Computed values

We ran GW (G0W0 from PBE) on zincblende aluminum monophosphide (F-43m) ((001) biaxial strain, ε = -1.5%) and found that its computed electronic band gap is 2.18 eV. In experiments on unstrained AlP (zincblende, F-43m), the band gap is 2.45 eV (298 K, indirect).
We ran GW (G0W0 from PBEsol) on cubic cadmium(II) selenide (F-43m) and found that its computed electronic band gap is 1.21 eV. In experiments on it, the band gap is 1.7 eV (sphalerite, 300 K, direct).
We ran optB88-vdW on NaZnGe (P4/nmm) (using the NaAlGe cell parameters) and found that its computed electronic band gap is 0.00 eV.
When Li3In2 (R-3m) is calculated with PBEsol+D3(BJ), the computed electronic band gap is 0.00 eV.
We ran DFT-HSE06 on BiGaN2 (P-4m2) and found that its computed electronic band gap is 0.00 eV.
When AlBP2 (P3m1) (-1.5% uniaxial strain along [1-100]) is calculated with DFT-PBE, the computed electronic band gap is 0.24 eV.
We ran DFT-PBE on antifluorite dimagnesium silicide (under uniaxial strain of -1.5% in the [001] direction) (remark: doubtful: the gap is so narrow that the bands may be crossed or inverted) and found that its computed electronic band gap is 0.11 eV. Experimentally, unstrained Mg2Si (antifluorite, Fm-3m) has a band gap of 0.77 eV (0 K, indirect).
We ran B3LYP on InAl2PAs2 (I-4m2) ((001) biaxial strain, ε = -0.75%) and found that its computed electronic band gap is 2.49 eV.
When wurtzite boron monophosphide is calculated with GW (G0W0 from PBE), the computed electronic band gap is 1.72 eV. As measured, BP (F-43m) has a band gap of 2.0 eV (300 K).
When InBN2 (P-4m2) ((110) biaxial strain, ε = +1%) is calculated with WC, the computed electronic band gap is 0.75 eV.
We ran DFT-PBEsol on Ga2AlBN4 (P-42m) ((001) biaxial strain, ε = +1.5%) and found that its computed electronic band gap is 2.82 eV.
We ran GW (G0W0 from PBE) on Al3P2Sb (I-4m2) and found that its computed electronic band gap is 1.67 eV.
When D022 VNi3 (I4/mmm) is calculated with DFT (LDA), the computed electronic band gap is 0.00 eV.
We ran HSE06@PBE on rock-salt SrO (Fm-3m) (+1% biaxial strain in the (111) plane, other dimensions held) and found that its computed electronic band gap is 5.01 eV. When unstrained SrO (Fm-3m) is measured, the band gap is 5.7 eV.
We ran HSE06@PBE on alpha-NaFeO2-type potassium bismuth disulfide and found that its computed electronic band gap is 2.14 eV. As measured, it has a band gap of 1.55 eV (powder, diffuse reflectance).
We ran GW (G0W0 from PBE) on CsHgF3 (Pm-3m) (using the CsCdF3 cell parameters) and found that its computed electronic band gap is 2.58 eV.
When ordered ZnS0.5Te0.5 (P3m1) is calculated with PBE0, the computed electronic band gap is 1.75 eV. In the lab, ZnS0.5Te0.5 (alloy) shows a band gap of 2.36 eV.
We ran DFT-PBEsol on Nb2CSi (P-6m2) (using the W2CSi cell parameters) and found that its computed electronic band gap is 0.00 eV.
We ran DFT-r2SCAN on ordered Mg0.5Zn0.5O (I4_1/amd) and found that its computed electronic band gap is 2.59 eV. Experiment gives Mg0.5Zn0.5O (alloy) a band gap of 4.5 eV (film).
When rocksalt potassium iodide is calculated with DFT-PBE, the computed electronic band gap is 4.02 eV. When it is measured, the band gap is 6.3 eV (direct).
When NaInSe2 (R-3m) is calculated with GW (G0W0 from PBE), the computed electronic band gap is 1.90 eV.
We ran DFT-PBE on zincblende gallium monoarsenide (F-43m) and found that its computed electronic band gap is 0.15 eV. In experiments on it, the band gap is 1.4 eV (300 K).
When ZrPtGe (F-43m) is calculated with WC, the computed electronic band gap is 1.34 eV.
We ran PBE0 on aluminium antimonide (F-43m) and found that its computed electronic band gap is 2.54 eV. As measured, it has a band gap of 1.62 eV (zincblende).
We ran GW (G0W0 from PBE) on B1 barium monosulfide ((001) biaxial strain, ε = +1%) and found that its computed electronic band gap is 3.55 eV. In the lab, unstrained BaS (Fm-3m) shows an optical gap of 3.88 eV (at an unstated temperature).
We ran HSE06@PBE on dolomite CaMgC2O6 (R-3) ((0001) biaxial strain, ε = -1%) and found that its computed electronic band gap is 7.26 eV.
We ran DFT-HSE06 on B1 cadmium(II) sulfide and found that its computed electronic band gap is 1.24 eV. Experiment gives CdS (P63mc) a band gap of 2.5 eV (298 K).
We ran HSE03 on ordered AlAs0.5Sb0.5 (P-4m2) ((001) biaxial strain, ε = -2%) and found that its computed electronic band gap is 1.24 eV.
When TiSi2C3 (I-4m2) ((001) biaxial strain, ε = +1%) is calculated with HSEsol, the computed electronic band gap is 1.65 eV.
When half-Heusler LiAlSi is calculated with DFT-HSE06, the computed electronic band gap is 0.69 eV.
When rutile WO2 (P42/mnm) is calculated with RPBE, the computed electronic band gap is 0.00 eV.
We ran PBEsol0 on ordered Sn0.25Si0.75 (P3m1) and found that its computed electronic band gap is 1.03 eV.